Calculated properties

- orthorhombic CdMn₄Na₂P₄ in No. 25: DFT (r2SCAN) volume 20.2 Å³ per atom
- orthorhombic TaCuRb₂S₄ in No. 70: r2SCAN+rVV10 volume 27.5 Å³ per atom [measured: volume = 28.19 Å³/atom (diffraction)]
- rhombohedral Be₂Cu₃F₁₃ in No. 148: DFT (r2SCAN) volume 11.8 Å³ per atom
- hexagonal Ni₄FeGd in No. 187: DFT (r2SCAN) volume 13.8 Å³ per atom
- cubic Mn₃Li₅Sb₄ in No. 215: DFT (r2SCAN) volume 22.6 Å³ per atom
- orthorhombic MoMgO₄ in No. 38: hybrid DFT (HSE06) volume 27.6 Å³ per atom [measured: MoMgO4 (C2/m): volume = 13.23 Å³/atom (293 K, diffraction)]
- IrTeBr in P42/mmc: r2SCAN+rVV10 volume 26.6 Å³ per atom
- tetragonal Na₃SbS₄ in No. 121: DFT (r2SCAN) volume 28.6 Å³ per atom [measured: Na3SbS4 (P-421c): volume = 23.39 Å³/atom (diffraction)]
- hexagonal PbPdY in No. 189: DFT (r2SCAN) volume 22.7 Å³ per atom
- tetragonal Ga₂Zn₂Ba in No. 139: DFT (r2SCAN) volume 22.0 Å³ per atom
- hexagonal TaTeSe in No. 186: rev-vdW-DF2 volume 24.6 Å³ per atom
- Ac2MnFeO6 in P-1: hybrid DFT (HSE06) volume 12.6 Å³ per atom